## Mg2 Mn1 Mo1 O6 (P2_1/c, No. 14)
DFT-r2SCAN results
net moment: 0.50 μB per atom

## Ga2 N1 P1 (P-4m2, No. 115)
DFT-PBE results
lattice constant a: 3.568 Å
lattice constant c: 5.019 Å
density: 4.794 g/cm³
mean distance to the nearest neighbour: 2.128 Å
shortest distance from Ga to its first shell of neighbours: 2.068 Å
longest distance from Ga to its first shell of neighbours: 2.307 Å

## MgAgAs-type ScAuSn, +1.5% uniaxial strain along [001]
DFT-PBEsol results
energy relative to the unstrained cell: 1.450 meV/atom
uniaxial stress, positive in tension: 1.387 GPa

## monoclinic ZrO2 (P21/c), +1.5% uniaxial strain along [010]
DFT-PBEsol results
volume: 11.6 Å³ per atom
measured: unstrained ZrO2 (P21/c): volume 11.70 Å³/atom (diffraction)

## ordered Si0.75Ge0.25O2 (C2, No. 5)
DFT-PBE results
volume: 15.4 Å³ per atom

## BaSrZr2O6 (P4/mmm), +1.5% biaxial strain in the (001) plane, other dimensions held
DFT-PBE results
mean distance to the nearest neighbour: 2.286 Å
shortest distance from Sr to its first shell of neighbours: 2.957 Å
longest distance from Sr to its first shell of neighbours: 3.018 Å

## ZrSiC2 (P63mc)
MACE-MPA-0 (machine-learned potential) results
elastic constant C44: 23.25 GPa

## Li2 N2 O3 S3 (C2, No. 5), +2% uniaxial strain along [100]
DFT (LDA) results
lattice constant a: 9.392 Å
lattice constant b: 5.094 Å
lattice constant c: 6.211 Å
density: 2.431 g/cm³
mean distance to the nearest neighbour: 1.529 Å
shortest distance from Li to its first shell of neighbours: 1.986 Å

## ordered W0.5Mo0.5OS (P-6m2, No. 187)
vdW-DF2 results
remark: without LO-TO splitting
top optical phonon: 623 cm⁻¹

## Co1 Mo4 Ru1 (R-3m, No. 166)
DFT (LDA) results
density of states within about 0.2 eV of the Fermi level: 1.400 states/eV per atom

## 9R Li (R-3m, No. 166), +2% uniaxial strain along [0001], other dimensions held
PET-MAD-S 1.6 (machine-learned potential) results
remark: without LO-TO splitting
top optical phonon: 260 cm⁻¹

## alpha-Ti (P6_3/mmc, No. 194)
GFN1-xTB (tight binding) results
energy relative to the P6/mmm structure: -153.9 meV/atom

## BiNbO4 (Cmmm)
DFT-PBEsol results
volume: 14.0 Å³ per atom
measured: BiNbO4 (P-1): volume 13.55 Å³/atom (diffraction)

## I5 Pb2 Rb1 (I4/mcm, No. 140), at 6 GPa
DFT-PBEsol results
remark: doubtful
mean electron mass: 0.32 electron masses

## Ba3TaTi2O9 (P4/mmm), -4.5% uniaxial strain along [100], other dimensions held
DFT-PBE results
remark: doubtful
density of states within about 0.4 eV of the Fermi level: 0.187 states/eV per atom

## Cd5 Hg1 S3 Se3 (P3m1, No. 156)
DFT-r2SCAN results
bulk modulus: 55 GPa

## N2 Ta1 Zr1 (P-6m2, No. 187)
DFT-PBE results
remark: doubtful
mean Fermi velocity: 4.415 10⁵ m/s

## Al3 Ni5 (Cmmm, No. 65), -3% biaxial strain in the (001) plane
r²SCAN+rVV10 results
remark: doubtful: the k-mesh, or the interpolation on it, may be too coarse
density of states within about 0.2 eV of the Fermi level: 0.471 states/eV per atom

## Cl1 H2 La1 (P6/mmm, No. 191)
DFT-PBEsol results
volume: 20.2 Å³ per atom

## Hf2ZrTiO8 (C222)
DFT-PBEsol results
mean electron mass: 0.86 electron masses

## GeSi2O6 (C222), +3% uniaxial strain along [010], other dimensions held
revTPSS results
calculated smallest direct gap: 4.747 eV

## HfTiVN3 (P3m1), at 8 GPa
DFT-PBEsol results
calculated band gap: 0.00 eV

## In2AlAs3 (P3m1)
DFT-HSE06 results
calculated smallest direct gap: 0.768 eV

## AlB2-type NbB2, +1% uniaxial strain along [1-100]
PET-OMat-S (machine-learned potential) results
energy relative to the unstrained cell: 1.359 meV/atom
uniaxial stress, positive in tension: 4.735 GPa

## Ag3Cu3N2 (P-4m2), -1.5% uniaxial strain along [110]
DFT (LDA) results
calculated smallest direct gap: 0.556 eV

## ordered Zr0.2Ti0.8N (R-3m, No. 166), -1% uniaxial strain along [0001]
DFT-PBEsol results
density of states within about 0.2 eV of the Fermi level: 0.398 states/eV per atom
energy relative to the unstrained cell: 1.209 meV/atom
uniaxial stress, positive in tension: -3.890 GPa

## cubic Li3Bi (Fm-3m)
DFT-r2SCAN results
remark: without LO-TO splitting
top optical phonon: 314 cm⁻¹

## Hf2 Nb1 S8 Zr1 (P-3m1, No. 164), -3% biaxial strain in the (0001) plane
PBE+D3(BJ) results
strain normal to the (0001) plane: 0.907 %

## Ga1 In1 N3 Sc1 (Imm2, No. 44), +2.4% biaxial strain in the (001) plane
DFT-PBEsol results
longest distance from Ga to its first shell of neighbours: 2.003 Å
strain normal to the (001) plane: -3.368 %

## ZrRu6Si6 (P6/mmm), on the lattice of ZrCo6Si6
BLYP results
density of states within about 0.4 eV of the Fermi level: 0.764 states/eV per atom

## In3 La1 (P4/mmm, No. 123), on the lattice of Li3La
DFT-PBE results
remark: doubtful
density of states within about 0.2 eV of the Fermi level: 0.683 states/eV per atom
mean Fermi velocity: 5.149 10⁵ m/s

## Co5 Ge2 Pd3 Si2 (Pmm2, No. 25), at 4.5 GPa
DFT-r2SCAN results
density of states within about 0.4 eV of the Fermi level: 0.589 states/eV per atom
spin polarisation near the Fermi level: -11.57 %
largest spin moment on one atom: 1.359 μB